First-principles data

With DFT (r2SCAN), we obtain for B2 AlRu [Pm-3m] a cell volume per atom of 13.4 Å³/atom. As measured, AlRu (Pm-3m) has a volume of 13.39 Å³/atom (diffraction). Calculations on NbMoN2 [P-6m2] (at 10 GPa) with DFT-LDA yield a D(E) averaged from about 0.2 eV below to about 0.2 eV above E_F of 0.385 states/eV per atom. Calculations on hexagonal niobium lead sulfide (NbPbS2) [P6_3/mmc] with DFT (PBE) yield an E_form of -0.93 eV/atom. Calculations on trigonal sodium germanide (NaGe2) [P-3m1] with DFT (PBE) (remark: without LO-TO splitting) yield a maximum zone-center phonon frequency (no LO-TO splitting) of 244 cm-1. Calculations on Mo4S6SeTe [Pm] (at 2 GPa) with HSE06@PBE yield a theoretical direct band gap of 1.608 eV. Calculations on a two-dimensional structure of ordered In0.5Ga0.5Se (uniaxial strain of +1.6% in the sheet plane, transverse to the shortest primitive vector) with DFT (PBE) (remark: without LO-TO splitting) yield a maximum zone-center phonon frequency (no LO-TO splitting) of 258 cm-1. Calculations on MnFe4Pd5 [P2/m] (on the lattice of MnFe4Ni5) with DFT (PBEsol) yield a D(E) averaged from about 0.2 eV below to about 0.2 eV above E_F of 0.944 states/eV per atom, a spin polarisation near the Fermi level of 22.05 % and a largest on-site spin moment of 2.484 μ_B. Calculations on orthorhombic GeSi5 [Imm2] (at 4 GPa) with HSE06@PBE yield a theoretical direct band gap of 1.583 eV. Calculations on hexagonal ordered Ta0.5Nb0.5N [P-6m2] with LDA (VWN) yield a D(E) averaged from about 0.4 eV below to about 0.4 eV above E_F of 0.100 states/eV per atom. Calculations on tetragonal thallium silver selenide (TlAgSe) [P4/mmm] (at 15 GPa) with DFT (PBEsol) yield a lattice parameter a of 3.497 Å, a unit-cell parameter c of 5.460 Å, a mass density of 9.730 g/cc and a mean distance to the closest neighbouring atom of 2.558 Å. In experiments on TlAgSe (TiNiSi type, Pnma) at ambient pressure, the density is 8.93 g/cm³ (X-ray diffraction). Calculations on fluorite-type nickel disilicide with DFT (r2SCAN) yield a D(E) averaged from about 0.2 eV below to about 0.2 eV above E_F of 0.271 states/eV per atom and a mean Fermi speed of 6.762 10⁵ m/s. Calculations on tetragonal lithium iron telluride (Li2FeTe2) [P-4m2] ((001)-plane biaxial strain: -0.5%) with DFT (PBE) (remark: not the ground state) yield a cell volume per atom of 25.8 Å³/atom. With LDA (VWN), we obtain for cubic NaCd3 intermetallic [Pm-3m] a D(E) averaged from about 0.2 eV below to about 0.2 eV above E_F of 0.354 states/eV per atom. With DFT (PBE), we obtain for orthorhombic yttrium vanadium oxide (YVO3) [Imma] a magnetization M of 0.40 μ_B/atom. Calculations on rhombohedral scandium bismuth telluride (Sc2Bi2Te3) [R-3m] with DFT-LDA yield an E_form of -0.88 eV/atom. Calculations on tetragonal perovskite lead titanate (uniaxially strained by +1.5% along [001]) with DFT (PBEsol) (remark: doubtful) yield a unit-cell parameter c of 4.321 Å. Measurements on unstrained PbTiO3 (tetragonal, P4mm) find a = 3.904, c = 4.151 Å.